| crystal | symmetry | case | theory | remark | result | experimental value |
|---|---|---|---|---|---|---|
| In3Tl3Er2 | Pmmm | - | r2SCAN+rVV10 | - | compression modulus 63 GPa | - |
| Ga16Ir7Zr6 | Fm-3m | - | r2SCAN | - | atomic volume 16.2 Å3/atom | - |
| orthorhombic perovskite CeBaO3 | Pnma | - | r2SCAN | - | magnetic moment 0.00 μB per atom | - |
| 1T-ZrS2 | P-3m1 | - | optB86b-vdW | - | magnetic moment 0.00 μB per atom | - |
| V2Ni2O7 | P21/c | - | r2SCAN+U | - | ρ 4.40 g cm⁻³; energy relative to competing phases -5 meV atom⁻¹ | - |
| ZnMgS2 | P-4m2 | - | r2SCAN | - | atomic volume 21.1 Å3/atom | - |
| CdMg2SeS2 | Cmc21 | - | derived from HSE06, and from the study of self-trapping (r2SCAN, with the carrier's self-interaction removed), with any spin-orbit correction | - | calculated band gap (including any spin-orbit correction) minus the self-trapped hole level depth 1.91 eV | - |
| Pt15VSe16 | Fmm2 | - | r2SCAN | the magnetic order is undecided | magnetic moment 0.09 μB per atom | - |
| Al3Pd2Ho | P6/mmm | (10-10) face | the study of adsorption in BEEF-vdW (on RPBE's structures) | - | σ_BEEF-vdW(ΔE_ads(H)) 0.14 eV; BEEF-vdW ensemble standard deviation of the CO adsorption energy 0.49 eV; standard deviation of E_ads(H) − E_ads(CO) over the BEEF-vdW ensemble 0.39 eV | - |
| VTi2C3 | Immm | - | r2SCAN | - | elongation ratio of the Wulff shape 1; ECS flatness 1; Wulff-averaged surface energy 1.535 J/m^2; E_f of a 5 nm nanoparticle -0.696 eV/atom; sphericity of the equilibrium crystal shape 0.81 | - |
| BaCaSn | Pnma | - | r2SCAN+rVV10 | - | magnetic moment 0.00 μB per atom | - |
| Ir2Nb | I41/amd | (1 1 6) face | r2SCAN | - | r²SCAN adsorption energy of F -1.585 eV | - |
| Fe8N | I4/mmm | (103) surface | r2SCAN | - | surface energy 2.35 J/m^2 | - |
| WTa7Li8O24 | P1 | - | r2SCAN | the magnetic order is undecided | magnetic moment 0.03 μB per atom | - |
| WBaO4 | P21/c | - | HSE06 | - | calculated Eg^dir 5.31 eV; ρ 7.00 g cm⁻³; energy relative to competing phases 53 meV atom⁻¹ | WBaO4 (tetragonal, I41/a): density = 6.35 g/cm³ |
| Zr2TiN | Immm | (105) surface | r2SCAN | - | work function 3.18 eV | - |
| ZnIr4Sc3 | P4/mmm | - | r2SCAN | - | E_form -0.91 eV/atom | - |
| NiTa2Ge | P21/m | (0 1 2) face, non-spin-polarized | r2SCAN | - | surface energy 1.98 J/m^2 | - |
| W2ErLiO8 | P2/c | (0 1 0) face | r2SCAN | - | surface energy 0.58 J/m^2 | - |
| Ba2Cu2ThS5 | C2/m | - | HSE06 | - | calculated Eg^dir 1.76 eV; bandgap calculated with spin–orbit coupling (SOC) 1.65 eV | band gap = 1.86 eV (single crystal, single-crystal optical measurement) |
| Be3Nb3B | Imm2 | - | r2SCAN | - | compression modulus 193 GPa | - |
| Sn2BeMgP4 | I-4 | (1 0 0) face | the study of adsorption in HSE06+D4 (starting from r2SCAN's structures) | - | ΔE_ads(CO) at the HSE06-D4 level -1.00 eV | - |
| Y6As5Se | C2/m | - | r2SCAN | - | ρ 5.56 g cm⁻³; energy relative to competing phases -9 meV atom⁻¹; atomisation energy per atom 5.37 eV/atom; N(EF) 0.17 per eV per atom | - |
| Zr2Hf3N4 | C2/m | - | PBEsol | - | calculated VBM–CBM gap 0.00 eV | - |
| Y2CaTe4 | P2/m | - | HSE06 | - | calculated Eg^dir 1.29 eV; bandgap calculated with spin–orbit coupling (SOC) 0.98 eV | - |
| Be8GeSi8Sb15 | C2 | - | HSEsol | - | atomic volume 23.5 Å3/atom | - |
| tetragonal Ta2Bi2SrO9 | - | - | r2SCAN | - | ρ 8.93 g cm⁻³; energy relative to competing phases 21 meV atom⁻¹; atomisation energy per atom 6.00 eV/atom | Ta2Bi2SrO9 (Cmc21): density = 8.801 g/cm³ (from XRD lattice parameters) |
| NiGa7Al24N32 | Cm | (10-1) surface | r2SCAN | may be polar | surface energy 3.03 J/m^2 | - |
| In3HgIr | Pm-3m | - | r2SCAN | - | ρ 8.87 g cm⁻³; energy relative to competing phases -1 meV atom⁻¹; atomisation energy per atom 3.17 eV/atom; N(EF) 0.24 per eV per atom | - |
| Ag2CdSnSe3S | P1 | - | r2SCAN | - | atomic volume 27.1 Å3/atom | - |
| LiGaO2 | Pna21 | Li vacancy | the study of a defect (r2SCAN, against HSE06's band edges, with one trapped carrier's self-interaction removed) | - | formation energy of the defect with the Fermi level at mid-gap, under growth conditions that favour it 1.62 eV | - |
| CuNbTe2 | P21/m | - | r2SCAN | - | E_form -0.40 eV/atom | - |